DFT results

- MnGa2Se4 (I-4), -3.6% biaxial strain in the (001) plane, other dimensions held: GGA-PBEsol largest spin moment on one atom 4.100 μB, energy relative to the unstrained cell 17.02 meV/atom, mean in-plane stress, positive in tension -3.446 GPa; vs experimental value: unstrained MnGa2Se4 (I-4): ordered moment = 4.8 μB (for Mn, neutron powder diffraction at 4.2 and 3 K)
- SrLiSb (P-6m2): HISS+SOC elastic constant C13 7.71 GPa, elastic constant C33 75.76 GPa, elastic constant C44 15.54 GPa, Poisson's ratio (Hill average) 0.211, longitudinal speed of sound in a polycrystal 4.006 km/s, transverse speed of sound in a polycrystal 2.424 km/s